Computed values

Compound; Space group; System; Method; Remark; Average volume per atom [Å3/atom]; experimental value
L12 YIn3; -; -; LDA; -; 22.9; volume = 24.33 Å³/atom (diffraction)
hexagonal CsSnAs; P6_3mc, No. 186; -; PBEsol; -; 34.9; -
tetragonal HfTaC2; P4/mmm, No. 123; (1+1) SL; MACE-MPA-0 (machine-learned potential); -; 11.8; -
hcp zinc; -; -; PBEsol; -; 14.1; volume = 15.21 Å³/atom (diffraction)
NbIr; P4/mmm; -; PBEsol; -; 15.6; volume = 15.67 Å³/atom (diffraction)
Ta2GaC MAX phase; -; -; PBEsol; -; 14.0; -
hexagonal titanium(II) sulfide (TiS); P-6m2, No. 187; -; r2SCAN; -; 14.8; TiS (R-3m): volume = 14.86 Å³/atom (diffraction)
c-boron arsenide; -; (001) biaxial strain, ε = +0.75%; PBE+D3; -; 13.9; unstrained BAs (F-43m): volume = 13.63 Å³/atom (diffraction)
AlBNAs; R3m; at 2 GPa; PBEsol; -; 12.2; -
tetragonal Ti3NbCN3; P4mm, No. 99; -; SevenNet-l3i5 (machine-learned potential); -; 10.1; -
tetragonal IrCu; P4/mmm, No. 123; -; LDA; -; 12.6; -
zinc-blende CdTe; F-43m; +1.5% biaxial strain in the (001) plane; bond-order (force field); -; 34.5; unstrained CdTe (F-43m): volume = 34.01 Å³/atom (diffraction)
cubic elemental silver (Ag); Fm-3m, No. 225; (001) biaxial strain, ε = -1%; PBE+D3(BJ); -; 16.8; unstrained Ag (Fm-3m): volume = 17.05 Å³/atom (293 K, diffraction)
Zn2Pb; Fm-3m; -; PBEsol; -; 23.1; -
L12 Ni3Ge; -; -; PBEsol; -; 10.9; -
hexagonal beryllium (Be); P6_3/mmc, No. 194; (10-10) biaxial strain, ε = -1.5%; PBE; -; 7.7; unstrained Be (P63/mmc): volume = 8.11 Å³/atom (diffraction)
CsCl-type cobalt aluminide; -; (001) biaxial strain, ε = -0.5%; PET-OMAD-S (machine-learned potential); -; 11.2; -
tetragonal rubidium azide (RbN3); P4/mmm, No. 123; 8 GPa; r2SCAN; -; 15.6; -
antifluorite sodium sulphide; -; 3 GPa; PET-MAD-S 1.6 (machine-learned potential); -; 21.1; Na2S (Fm-3m) at ambient pressure: volume = 23.39 Å³/atom (diffraction)
chalcopyrite Ga0.5Al0.5As; -; -; GFN1-xTB (tight binding); -; 22.8; -
α-germanium monotelluride; R3m, No. 160; 2 GPa; SCAN; -; 25.4; GeTe (Fm-3m) at ambient pressure: volume = 27.27 Å³/atom (diffraction)
K2PdBr4; P4/mmm; +3% uniaxial strain along [001]; r2SCAN; -; 34.6; unstrained K2PdBr4 (P4/mmm): volume = 33.79 Å³/atom (diffraction)
cubic beryllium telluride (BeTe); F-43m, No. 216; (110) biaxial strain, ε = +3.6%; SCAN; -; 23.7; -
fluorite-type niobium dihydride; Fm-3m, No. 225; -; PBE; -; 7.9; volume = 7.92 Å³/atom (diffraction)
LiAlSi; F-43m; -; PBEsol+D3(BJ); -; 16.6; volume = 17.38 Å³/atom (diffraction)
plattnerite (lead(IV) oxide); -; 6 GPa; PBE+D3(BJ); -; 13.8; PbO2 (P42/mnm) at ambient pressure: volume = 13.88 Å³/atom (diffraction)
rock-salt LaP; Fm-3m; -; optB88-vdW; -; 27.9; volume = 27.34 Å³/atom (diffraction)
rhombohedral ScGaPAs; R3m, No. 160; -; LDA; -; 23.6; -
B1 magnesium selenide; -; -; PBE+D3; -; 20.4; -
cubic copper (Cu); Fm-3m, No. 225; (001) biaxial strain, ε = -0.75%; SevenNet-0 (machine-learned potential); -; 11.7; unstrained Cu (Fm-3m): volume = 11.60 Å³/atom (diffraction)
trigonal magnesium antimonide (Mg3Sb2); P-3m1, No. 164; under uniaxial strain of +2% in the [11-20] direction; MACE-MPA-0 (machine-learned potential); -; 27.1; unstrained Mg3Sb2 (P-3m1): volume = 26.18 Å³/atom (diffraction)
rhombohedral BaTiO3; R3m; +0.5% biaxial strain in the (0001) plane; rigid-ion Morse (force field); doubtful; 12.9; unstrained BaTiO3 (R3m): volume = 12.84 Å³/atom (diffraction)